TaTe4W [P-6m2], [1-100], [0001] shear strain component = +0.75%; LDA; calculated VBM–CBM gap 0.0 eV
Ru5Si3 [Pbam], +1.6% biaxial strain in the (001) plane; PET-OMat-S (machine-learned potential); E_strain 6.432 meV per atom; half-trace of the in-plane stress tensor (compression negative) 4.699 GPa
AlGa2N3 [P3m1]; RPBE; calculated VBM–CBM gap 2.6 eV; vs experiment: AlGa2N3 (alloy, P63mc): band gap = 4.09 eV (film, photoluminescence peak)
ordered Cd0.5Zn0.5Te [P3m1]; vdW-DF-cx; atomic volume 32 Å^3/atom
scandium aluminate (ScAlO3) [R3c], -1.2% [0001] uniaxial strain; SevenNet-l3i5+D3(BJ) (machine-learned potential); E_strain 0.919 meV per atom; longitudinal stress in uniaxial tension (+) or compression (−) -2.472 GPa
ordered Sc0.6In0.2Al0.2N [Imm2]; LDA (remark: doubtful: it includes the strain energy of another functional's geometry); formation energy per atom -1.7 eV atom⁻¹
SSeSn [P-3m1]; PBE+D3(BJ); atomic volume 23 Å^3/atom
AlGa2O6Sc [P4/mmm], at a pressure of 9 GPa; PBEsol; volume change -6.059 %
Bi3O14V5 [Cm]; r2SCAN; calculated band gap on the k-point mesh, which may exceed the true gap (0 if below 0.1 eV) 0.00 eV
Ir2PtRuSi8 [Pmm2]; PET-OMat-S (machine-learned potential); atomic volume 16 Å^3/atom
CHf6N3 [Pm], (100) biaxial strain, ε = +0.75%; r2SCAN; DOS near EF (about ±0.2 eV) 0.374 states/eV per atom; half-trace of the in-plane stress tensor (compression negative) 3.693 GPa
L12 Pt3Zn [Pm-3m], +1% [001] uniaxial strain; PBE; atomic volume 15 Å^3/atom; vs experiment: unstrained Pt3Zn (Pm-3m): volume = 14.75 Å³/atom (diffraction)